Calculated properties

With HSE, we obtain for BaHf2SnO6 (R3m) a calculated band gap of 4.36 eV.

With HSE, we obtain for K2NiF4-type Ba2ZrO4 a calculated band gap of 4.61 eV.

With HSE, we obtain for NaMn2SbSe (P4mm, #99) a calculated band gap of 1.31 eV.

Calculations on BaI2 (Pmn21) with r²SCAN yield a calculated band gap of 4.10 eV.

With GGA-PBEsol, we obtain for TiNiP (Pnma, #62) a calculated band gap of 0.00 eV.

Calculations on NaAsSe2 (Cc, #9) with HSE yield a calculated band gap of 1.75 eV. Experimentally, NaAsSe2 (Pc) has a band gap of 1.75 eV (powder, optical absorption edge).

With r²SCAN, we obtain for Sc2ZrO5 (Cmcm, #63) a calculated band gap of 5.03 eV.

Calculations on Li2CdGeSe4 (Pmn21, #31) with HSE yield a calculated band gap of 2.48 eV. Experiment gives Li2CdGeSe4 (Pna21) a band gap of 2.5 eV (powder, diffuse reflectance).

Calculations on HfNF (Pmmn, #59) with HSE yield a calculated band gap of 3.47 eV.

Calculations on LiSrP (P63/mmc) with HSE yield a calculated band gap of 2.08 eV.

Calculations on Li2HgO2 (I4/mmm, #139) with HSE yield a calculated band gap of 2.08 eV.

With r²SCAN, we obtain for Ac3Ir (P-6m2, #187) a calculated band gap of 0.00 eV.